Computed values

As measured, AlN (P63mc) has a volume of 10.43 Å³/atom (diffraction). When AlN is calculated with LDA, the volume is 10 Å^3/atom.

When Ti5Al2C3 (space group R-3m) (+1% biaxial strain in the (0001) plane) is calculated with LDA, the volume is 13 Å^3/atom.

We ran mBJ on monoclinic WMgO4 ((010) biaxial strain, ε = -3%) and found that its electron band mass is 2.15 m_e.

When ScGaO3 (space group R3c) is calculated with PBE, the hole effective mass mh* harmonically averaged over directions is 2.026 m_e.

When TiPbCSn (space group P3m1) (under 2 GPa) is calculated with LDA, the net magnetic moment μ is 0.1 μ_B/atom.

When PbCsI3 (space group I4/mcm) ([100] axis strained uniaxially by +1.2%) is calculated with HSE06@PBE, the computed direct band gap is 1.835 eV.

When AgAsBr4 (space group C2/m) is calculated with HSE06, the computed electronic band gap is 2.1 eV.

We ran RPBE on NiPdCo2 (space group P-6m2) (remark: doubtful: it includes the strain energy of another functional's geometry) and found that its E_form is 0.1 eV per atom.